First-principles data

WC predicts that Cd1 Mg1 S2 (R3̄m) has an atomic volume of 18.6 Å^3/atom.
EAM (force field) predicts that Fe9 Ni1 Pd1 Pt1 (Amm2) (-4.5% equibiaxial strain in (100), other strain components zero) has a strain-induced change in total energy of 47.58 meV per atom and a mean biaxial stress (tension positive) of -15.55 GPa.
As measured, Fe (Im-3m) has a longitudinal speed of sound of 5.85 km/s (polycrystal, 293 K). As measured, Fe (cubic) has a transverse speed of sound of 3.23 km/s (0 K). As measured, Fe (α, bcc) has a Debye temperature of 464 K (calorimetric, low-temperature limit). As measured, Fe (α, bcc, Im-3m) has a Poisson's ratio of 0.28. DFT (PBE) gives Fe (Fm3̄m) (remark: doubtful) a c44 of 241.9 GPa, a ν_H of 0.249, a longitudinal sound velocity v_l (polycrystalline) of 7.545 km/s, a speed of sound (shear waves, polycrystal) of 4.361 km/s and a θ_D from the mean sound velocity of 664.0 K.
In the lab, unstrained C1 Ca1 O3 (Pnma) shows a volume of 11.35 Å³/atom (diffraction). DFT (PBEsol) gives C1 Ca1 O3 (Pnma) ((001) biaxial strain, ε = -1.6%) an atomic volume of 12.2 Å^3/atom.
When unstrained Y2O3 (Ia-3) is measured, the volume is 14.87 Å³/atom (diffraction). PET-OMAD-S (machine-learned potential) gives cubic Y₂O₃ ((001) biaxial strain, ε = -2%) an atomic volume of 14.3 Å^3/atom.
WC gives chalcopyrite ZnSnP₂ an atomic volume of 22.3 Å^3/atom.
r2SCAN+rVV10 gives Al1 La1 Nb1 O6 Pb1 (P4₂/mmc) an atomic volume of 12.1 Å^3/atom.
r2SCAN meta-GGA gives N3 Nb2 Ta1 (P6̄m2) ((0001) biaxial strain, ε = -3%) an atomic volume of 10.3 Å^3/atom.
r2SCAN+D3(BJ)-ATM predicts that Ge3 N8 Zr3 (Imm2) has a calculated band gap of 1.16 eV.
DFT (PBEsol) gives Co1 Cu1 Si4 (R3̄m) (8 GPa) a DOS near E_F (about ±0.2 eV) of 0.261 states/eV per atom.
Measurements on Al1 Sb1 (F-43m) find a volume of 28.86 Å³/atom (diffraction). CHGNet 0.3.0+D3(BJ) (machine-learned potential) predicts that Al1 Sb1 has an atomic volume of 28.8 Å^3/atom.
DFT (PBEsol) gives S1 Se1 Zn2 (Cm) a min. optical phonon freq. at Γ (imag. as negative) of 59.34 cm⁻¹, a one-third of the trace of the high-frequency dielectric tensor of 6.720 and a zero-frequency electronic refractive index (directional average) of 2.592.
When SiO2 (P3221) is measured, the formation enthalpy is -910.94 kJ/mol (alpha quartz). DFT-LDA gives α-quartz SiO₂ (P3₂21) an E_f of -3.15 eV atom⁻¹.
r2SCAN meta-GGA predicts that Pt1 Si4 Ti1 Zr2 (Pm) ((001) biaxial strain, ε = -1%) has an atomic volume of 16.8 Å^3/atom.
DFT (PBE) gives As1 In3 Sb2 (Imm2) (-0.75% axial strain in the [100] direction) an a-axis length of 4.563 angstrom, a b-axis lattice constant of 13.77 angstrom, a cell length c of 6.489 angstrom, a mass per unit volume of 5.398 g/cm3, an average nearest-neighbor distance of 2.745 angstrom and a shortest In nearest-neighbour distance of 2.684 angstrom.
In the lab, TiZrO4 (alloy, Pbcn) shows a band gap of 3.65 eV (diffuse reflectance at room temperature). TPSS predicts that TiZrO4 (P-4m2) has a calculated band gap of 2.41 eV.
DFT (PBEsol) predicts that Nb2AsP (Imm2) (-1% biaxial strain in the (100) plane) has a d_max from As to its first coordination shell of 2.587 angstrom and an out-of-plane strain normal to (100) of 0.865 %.
WC predicts that CrPb (P63/mmc) (remark: not the ground state) has a magnetic moment of 1.75 Bohr magnetons per atom.
Measurements on unstrained WO2 (P21/c) find a volume of 11.09 Å³/atom (diffraction). DFT (PBEsol) gives rutile WO₂ ((001) biaxial strain, ε = +2.4%) an atomic volume of 11.4 Å^3/atom.
DFT (PBE) gives C1 Si3 (C2) a DOS near E_F (about ±0.2 eV) of 0.259 states/eV per atom.
RPBE predicts that 1T-PdTe₂ has a min. optical phonon freq. at Γ (imag. as negative) of 72.01 cm⁻¹.
rev-vdW-DF2 predicts that Mn2PbP2 (P63/mmc) has a DOS near E_F (about ±0.2 eV) of 0.641 states/eV per atom, a spin polarization around the Fermi energy of -35.28 % and a highest spin moment of any atom of 2.286 Bohr magnetons.
SevenNet-l3i5+D3(BJ) (machine-learned potential) gives HfS3 (P21/m) (+1.5% biaxial strain in the (001) plane) an atomic volume of 20.2 Å^3/atom.
PET-MAD-S 1.6+D3(BJ) (machine-learned potential) gives Cu1 Na1 Se1 (P4/nmm) ((110) biaxial strain, ε = +1.6%) a strain-induced change in total energy of 2.246 meV per atom and a mean biaxial stress (tension positive) of 1.205 GPa.